Simulation summary

PET-OMat-S (machine-learned potential) run on Sn2Au7Rb3Cs (R3m) finished: bulk modulus = 33 GPa
PET-MAD-S 1.6 (machine-learned potential) run on Al4N3P (P3m1) finished: bulk modulus = 153 GPa
PET-OMat-S (machine-learned potential) run on Ni4Mn (I4/mmm) finished: bulk modulus = 117 GPa
SevenNet-0 (machine-learned potential) run on Al5Cu2Ni3 (C2/m) finished: bulk modulus = 124 GPa
DFT-PBE run on CdO (Fm-3m) finished: bulk modulus = 126 GPa; vs measured: bulk modulus 150 GPa (powder, high-pressure X-ray diffraction)
GFN1-xTB (tight binding) run on SnGe2Si21 (Cm) finished: bulk modulus = 82 GPa
PET-OMat-S+D3(BJ) (machine-learned potential) run on Ga2InSc3N6 (C2) finished: bulk modulus = 204 GPa